Computed values

- U₂Pt₃Al in #194: r²SCAN formation energy -0.9 eV/atom
- ZrNbGa in #194: r2SCAN+rVV10 mean atomic volume 18 Å3/atom
- AuInSe₂(1 0 0) surface in #122: r²SCAN (remark: perhaps lowered by a distortion) surface energy γ 0.1 J m⁻²
- PdGe₆₄ in #166, Ag at an interstitial site: the study of a defect (r2SCAN, against HSE06's band edges) E_f(defect) at E_F = (E_V + E_C)/2 for the most favorable chemical potentials 2.00 eV, interstitial formation energy at mid-gap (elemental reference) 2.00 eV
- MnCoAl₅(1 3 0) surface in #63: r²SCAN work function 4.2 eV
- Zn₄SeS₃ in #160, F at an interstitial site: r2SCAN, against HSE06's band edges donor level below the CBM 2.49 eV, acceptor ionisation energy (E_A − E_V) 0.23 eV, trap depth of the deepest defect level, relative to the nearest band edge 0.23 eV
- pyrite-type CdSe₂: r2SCAN+rVV10 mean atomic volume 24 Å3/atom
- PtS-type platinum(II) oxide: PBEsol mean atomic volume 13 Å3/atom [observed: volume = 12.34 Å³/atom (diffraction)]
- Ta₆CN in #163: r²SCAN ρ_calc 15.47 g/cm^3, energy above the lowest-energy combination of other phases 108 meV atom⁻¹, E_coh 8.07 eV/atom, density of states at the Fermi level 0.79 per eV per atom
- GaSiO₃ in #162: HSE06 calculated E_g 5.5 eV
- ThFeIr₂(1 1 2) surface in #123: r²SCAN work function 2.9 eV
- CdSnS in #11: r2SCAN+rVV10 ρ_calc 5.86 g/cm^3, energy above the lowest-energy combination of other phases 317 meV atom⁻¹, E_coh 2.81 eV/atom, density of states at the Fermi level 0.27 per eV per atom
- modderite (cobalt arsenide): PBEsol modulus of elasticity in shear 90 GPa, modulus of elasticity 232 GPa
- Sb4Te3 in R-3m: r2SCAN+D4 ρ_calc 6.36 g/cm^3, energy above the lowest-energy combination of other phases 7 meV atom⁻¹, density of states at the Fermi level 0.03 per eV per atom
- Ca₂AuGa₇ in #99: r²SCAN ρ_calc 6.44 g/cm^3, energy above the lowest-energy combination of other phases -8 meV atom⁻¹, E_coh 3.24 eV/atom, density of states at the Fermi level 0.21 per eV per atom
- Bi₇MoSi₈O₂₈ in #1: r²SCAN mean atomic volume 13 Å3/atom
- Ca₂BiScO₆ in #14: HSE06 calculated E_g 3.7 eV
- Ba₂PrRuO₆ in #12: r2SCAN+rVV10, without spin-orbit coupling, averaged at 300 K, over all directions mean hole effective mass m_h* 3.72 m₀
- UReB₃(0001) surface in #194: r²SCAN surface energy γ 2.9 J m⁻²
- Tb₅SnTe₄ in #87: r2SCAN+rVV10 modulus of elasticity in shear 35 GPa, modulus of elasticity 89 GPa
- Magnéli phase tetravanadium heptoxide: r2SCAN+U mean atomic volume 10 Å3/atom [observed: volume = 10.04 Å³/atom (diffraction)]
- Ag₂CdSiS₄(0 0 1) surface in #121: r2SCAN+rVV10 (remark: may be polar) surface energy γ 1.3 J m⁻²
- pyrochlore Y₂Mn₂O₇(1 1 0) surface: r2SCAN+U+rVV10 (remark: may be polar) surface energy γ 1.8 J m⁻²
- YCu₂Sb₂ in #63: r²SCAN mean atomic volume 21 Å3/atom